crystal, symmetry, measured, theory, volume per atom [Å³/atom]
Y2MgS4, #65, -, r2SCAN+rVV10, 23.1
Ta3C, #182, -, r2SCAN, 15.2
Cs2HgS2, #65, -, r2SCAN+rVV10, 38.2
Nb3V2Ge, #11, -, r2SCAN, 16.1
Sb2SiTe4, R-3m, -, rev-vdW-DF2, 30.4
BiSc2F3, #38, -, r2SCAN+rVV10, 19.4
Li5N, Pmmm, -, r2SCAN, 14.6
NiWN2, P63/mmc, -, r2SCAN, 9.5
W4MnSi2, #11, -, r2SCAN, 14.5
Nd2Tb4O8(O2), #2, -, r2SCAN, 14.2
InRhTiO5, #33, -, r2SCAN+U, 10.7
ZnBe3Mo4N8, #6, -, r2SCAN, 9.2
NiAlAsSe, #164, -, r2SCAN+rVV10, 18.6
Ge3MoN4, #164, -, r2SCAN, 12.7
rutile SnO2, #136, volume = 11.97 Å³/atom (diffraction), r2SCAN+rVV10, 12.0
Mn3Ni, Pm-3m, -, OFR2, 10.9